Computed values

formula & symmetry & case & functional & remark & result & experiment \\
\hline
SmPO4 & P21/c & - & r²SCANh & of the electrons alone, at long wavelengths & RI 1.79; birefringence 0.0643 & - \\
tetragonal barium manganese phosphide BaMn₂P₂ & I4/mmm & - & revPBE+D3 & - & a-axis lattice constant 3.741 Å; length of lattice vector c 12.621 Å & a = 4.038, c = 13.065 Å (ThCr2Si2-type tetragonal, 300 K, powder XRD) \\
LaTi2Al20 & Fd-3m & - & vdW-DF3-opt2 & - & net magnetization 0.00 μB/atom & - \\
zinc blende GaP & - & - & HSE06 & without LO-TO splitting & highest Γ-point phonon frequency 362 1/cm & highest zone-centre phonon = 364.8 cm⁻¹ (far-infrared ellipsometry) \\
cubic Laves phase CePt₂ & - & - & revPBE & - & spin magnetic moment of Ce 0.83 μB & - \\
phenakite-type BeF₄Li₂ & - & - & B3LYP & - & calculated VBM–CBM gap 10.18 eV & - \\
FeB-type SiTh & - & - & revPBE & - & cell volume per atom 24.6 Å^3/atom & volume = 24.08 Å³/atom (diffraction) \\
Co2Si & Pnma & - & BLYP & - & cell volume per atom 11.2 Å^3/atom & volume = 10.89 Å³/atom (diffraction) \\
monoclinic erbium chloride ErCl₃ & C2/m & - & HSE06 & - & a-axis lattice constant 6.877 Å; b lattice parameter 11.910 Å; length of lattice vector c 7.271 Å; angle between the a and c axes 107.84 ° & - \\
permingeatite (Cu₃SbSe₄) & - & - & MS2 & - & shear modulus of a randomly oriented polycrystal 21.9 GPa; isotropic modulus of elasticity E 59.1 GPa; Poisson's ratio (polycrystalline average) 0.349; elastic stiffness constant C11 84.2 GPa; elastic stiffness constant C12 56.1 GPa; elastic stiffness constant C13 55.8 GPa & shear modulus = 19 GPa (298 K), Young's modulus = 53 GPa (298 K), Poisson's ratio = 0.3 (polycrystal, 96.6% dense, 295 K, from measured sound velocities) \\
C54 TiSi2 & Fddd & - & LDA & - & elastic stiffness constant C33 442 GPa; elastic stiffness constant C44 78.6 GPa; elastic stiffness constant C66 127 GPa & - \\
trigonal calcium zinc phosphide CaZn₂P₂ & P-3m1 & on the r2SCAN structure & B3LYP & - & calculated E_g (direct) 2.20 eV & - \\
LuSi & Cmcm & - & r²SCAN+D3 & - & a-axis lattice constant 4.112 Å; b lattice parameter 10.177 Å; length of lattice vector c 3.731 Å & a = 4.15, c = 3.75 Å (on the paper's own axes) \\
NaBa4Sb3O12 & Im-3m & - & r²SCANh & - & formation enthalpy -2.37 eV atom⁻¹ & - \\
C15 ScAl2 & Fd-3m & - & optB86b-vdW & - & a-axis lattice constant 7.553 Å & a = 7.579 Å (MgCu2 type) \\
hcp Tc & - & - & r²SCANh & - & shear modulus of a randomly oriented polycrystal 132 GPa; isotropic modulus of elasticity E 350 GPa; Poisson's ratio (polycrystalline average) 0.326; elastic stiffness constant C11 539 GPa; elastic stiffness constant C12 267 GPa; elastic stiffness constant C13 196 GPa & shear modulus = 123 GPa (hcp, polycrystal, 298 K), Young's modulus = 322 GPa (hcp), Poisson's ratio = 0.31 (hcp) \\
zinc-blende GaN & F-43m & - & revPBE+D3 & - & cell volume per atom 11.5 Å^3/atom & GaN (P63mc): volume = 11.52 Å³/atom (diffraction) \\
orthorhombic I & Cmce & - & PBE & it relaxed far from the starting structure & calculated E_g (direct) 1.07 eV & band gap = 1.3 eV \\
ilmenite-type NiO₃Ti & - & - & r2SCAN & - & calculated E_g (direct) 2.39 eV & - \\
BiTeI & P3m1 & on the r2SCAN+rVV10 structure & HSE06 & - & calculated VBM–CBM gap 1.70 eV & optical gap = 0.46 eV (light polarised E parallel to c, possibly direct transition) \\
wurtzite AlN & P63mc & - & r²SCAN+D3 & - & top Γ-point phonon frequency ν_max with the long-range dipole-dipole (LO-TO) correction 934 1/cm & zone-centre LO phonon = 888 cm⁻¹ (wurtzite, A1, zero-pressure intercept of linear pressure fit, Raman scattering) \\
M'-O₄TaY & - & on the r2SCAN structure & G0W0 from r²SCAN & - & calculated E_g (direct) 6.76 eV & O4TaY (C2/c): optical gap = 5.0 eV (single crystal, absorption edge from Tauc plots of polarized transmittance) \\
tetragonal cesium silver titanium sulfide Cs₂Ag₂TiS₄ & P4₂/mcm & on the r2SCAN+rVV10 structure & G0W0 from r²SCAN & - & calculated E_g (direct) 3.29 eV & - \\
RbTiO(PO4) & Pna21 & - & r2SCAN & - & cell volume per atom 13.9 Å^3/atom & volume = 13.91 Å³/atom (293 K, diffraction) \\